{"compound": "cuprostibite (dicopper antimonide)", "method": "MACE-MPA-0 (machine-learned potential)", "enthalpy of formation [eV per atom]": 0.02, "experimental value": "formation enthalpy = -12 kJ/mol (thermochemical compilation)"}